DFT results

According to revPBE+D3, tetragonal USi2 (uranium disilicide) [I4_1/amd] has a length of lattice vector a of 3.831 angstrom and a cell length c of 13.939 angstrom. Experiment gives it a = 3.922, c = 14.154 Å (diffraction). At the r²SCAN+D4 level, skutterudite EuRu4Sb12 shows a ΔHf of -0.38 eV per atom. At the vdW-DF2 level, hcp Zn [P63/mmc] (remark: it relaxed far from the starting structure) shows an atomic volume of 19.6 Å³ per atom. Experiment gives Zn (P63/mmc) a volume of 15.21 Å³/atom (diffraction). According to PBE, monoclinic Na2In2GeSe6 [Cc] has a ΔHf of -0.70 eV per atom. At the HSE06+D3 level, orthorhombic caesium lead bromide [Pnma] shows an atomic volume of 38.6 Å³ per atom. As measured, it has a volume of 39.83 Å³/atom (diffraction). At the MS2 level, orthorhombic LaRh [Cmcm] shows an atomic volume of 22.9 Å³ per atom. According to LAK, lead hexaferrite (PbFe12O19) has a theoretical band gap Eg of 1.39 eV. As measured, it has a band gap of 2.3 eV. According to PBEsol, monoclinic Sm2O3 (samarium sesquioxide) [C2/m] has an atomic volume of 14.7 Å³ per atom. When Sm2O3 (C2/m) is measured, the volume is 14.97 Å³/atom (diffraction). At the PBE level, rock salt burnt lime shows an isotropic shear modulus of 74.2 GPa, an isotropic Young's modulus of 180 GPa, an isotropic Poisson's ratio of 0.215, an elastic modulus C11 of 201 GPa, an elastic modulus C12 of 57.5 GPa and an elastic modulus C13 of 57.5 GPa. In the lab, it shows a shear modulus of 81.2 GPa (lime, 298 K, isotropic average), a Young's modulus of 181 GPa (polycrystal, 273 K), a Poisson's ratio of 0.218 (rock salt, single crystal, 298 K, Hill average from single-crystal constants, ultrasonic pulse), a C11 of 223 GPa (NaCl type, single crystal, 298 K, adiabatic) and a C12 of 59 GPa (NaCl type, single crystal, 298 K, adiabatic). At the r²SCAN0 level, dimorphite (tetraarsenic trisulfide) [Pnma] shows a theoretical band gap Eg of 3.90 eV. At the revPBE level, calcite calcium carbonate [R-3c] shows an ε_inf of 2.66. When it is measured, the electronic permittivity is 2.17 (along c, infrared reflectance). According to OFR2, β′-CuZn has an isotropic shear modulus of 36.7 GPa, an isotropic Young's modulus of 101 GPa, an isotropic Poisson's ratio of 0.380, an elastic modulus C11 of 148 GPa, an elastic modulus C12 of 137 GPa and an elastic modulus C13 of 137 GPa. In experiments on it, the shear modulus is 36.9 GPa (298 K, Hill average of single-crystal elastic constants, ultrasonic), the Poisson's ratio is 0.356 (298 K, adiabatic, Hill average of single-crystal elastic constants, ultrasonic), the C11 is 129.1 GPa (experiment) and the C12 is 109.7 GPa (single crystal). In experiments on CuZn (bcc), the Young's modulus is 98.067 GPa (polycrystal). At the QSGW with the vertex level, scheelite-type barium molybdate(VI) (structure relaxed at the r²SCAN level) shows a theoretical smallest direct gap of 7.31 eV. In experiments on it, the optical gap is 4.3 eV (scheelite, powder, solid-state synthesis at 900 C, crystallite size 154 nm, UV-Vis absorption). At the BEEF-vdW level, Tl-2212 (TBCCO-2212) shows an atomic volume of 15.6 Å³ per atom. When it is measured, the volume is 14.52 Å³/atom (diffraction). According to PBE0, monoclinic NaH3Se2O6 (sodium trihydrogen selenite) [P2_1/c] has a length of lattice vector a of 5.845 angstrom, a lattice parameter b of 5.082 angstrom, a cell length c of 11.582 angstrom and an interaxial angle β of 117.72 degrees. According to PBE, spinel trinickel tetrasulfide has an atomic volume of 15.1 Å³ per atom. In the lab, it shows a volume of 15.10 Å³/atom (diffraction).